Calculated properties

MnF3 (#221), without spin polarization by DFT (LDA) => density of states N(E) averaged over approximately EF ± 0.4 eV 1.456 states/eV per atom
RuIrO4 (#31), (001) in-plane biaxial strain of +2.4% by DFT (LDA) => E_strain 12.05 meV/atom, average in-plane stress (tensile positive) 7.926 GPa
AuCl3 (#14), P = 1 GPa by evGW0@r2SCAN => theoretical lowest direct bandgap 3.449 eV
Sn2GeSeTe2 (P3m1) by DFT-PBEsol => theoretical lowest direct bandgap 0.201 eV
W6CoPtNi4 (#38), (100) in-plane biaxial strain of -4.5% by DFT-PBEsol => mean atomic volume 12.6 Å^3/atom
Ca2Pd2Al (Fdd2) by PET-OMat-S (machine-learned potential) => polycrystalline shear modulus in the Voigt-Reuss-Hill approximation 23.47 GPa, Young's modulus (Voigt–Reuss–Hill average) 61.79 GPa, VRH Poisson's ratio 0.316, longitudinal sound velocity vl (polycrystalline) 4.287 km/s, polycrystalline shear wave velocity 2.223 km/s, θD^el 262.9 K
Co3Ni2Cu2 (#160), P = 6 GPa by PET-OMat-S (machine-learned potential) => mean atomic volume 10.7 Å^3/atom
Ba2CaB6O12 (#148) by mBEEF => mean atomic volume 12.9 Å^3/atom [measured: volume = 12.48 Å³/atom (diffraction)]
InGa3As3Bi (R3m) by DFT-r2SCAN => density of states N(E) averaged over approximately EF ± 0.2 eV 0.139 states/eV per atom
Cu2ZnSiS2Se2 (#42), P = 4 GPa by HLE16 (remark: doubtful) => harmonic average of the effective mass of holes over crystal directions 0.881 mₑ
FeCu2 (#11), keeping the FeIr2 lattice by BEEF-vdW => total magnetic moment per atom 0.00 μ_B/atom
CoRh (#164) by PBEsol+DMFT => theoretical bandgap energy 0.00 eV
MgZrO3 (#99) by PBE0 => theoretical bandgap energy 4.44 eV
Cs2KGaF6 (Fm-3m) by DD-r2SCANH => theoretical lowest direct bandgap 11.92 eV
ordered Ta0.5Nb0.5CoAg2 (#115) by AM05 => ΔEf 0.33 eV atom⁻¹
H5NCl2 (#44), +3.6% [010]/[001] shear strain by HSE06+BSE => binding energy of the first direct exciton 1.193 eV, excitation energy of the lowest-lying bright excitonic state 5.679 eV, n(589 nm) with excitonic effects 1.686
Fe7Co3PdNi3 (#99) by DFT-PBEsol => total magnetic moment per atom 1.82 μ_B/atom
WRhNi2 (#123), keeping the TaRhNi2 lattice by PET-OMat-S (machine-learned potential) => bulk modulus 223 GPa
C16H10ZnN4O2 (#2) by r2SCAN+D3(BJ) => mean atomic volume 9.7 Å^3/atom
Sc2TiBiO6 (#146) by MACE-MPA-0 (machine-learned potential) => ΔEf -2.91 eV atom⁻¹
Na2AgP (Cmcm) by DFT-PBEsol => ΔEf -0.33 eV atom⁻¹
TiMoMn4 (F-43m), +1.6% biaxial strain in the (001) plane, other dimensions held by v2-sregTM => theoretical bandgap energy 0.00 eV
Ti2MoCoIr2Si3 (#38) by DFT-r2SCAN => density of states N(E) averaged over approximately EF ± 0.2 eV 0.631 states/eV per atom
SrLu2HfO6 (#148) by DFT-HSE06 => single-crystal elastic constant C33 205.4 GPa, single-crystal elastic constant C44 56.95 GPa, VRH Poisson's ratio 0.265, longitudinal sound velocity vl (polycrystalline) 5.182 km/s, polycrystalline shear wave velocity 2.930 km/s, θD^el 393.8 K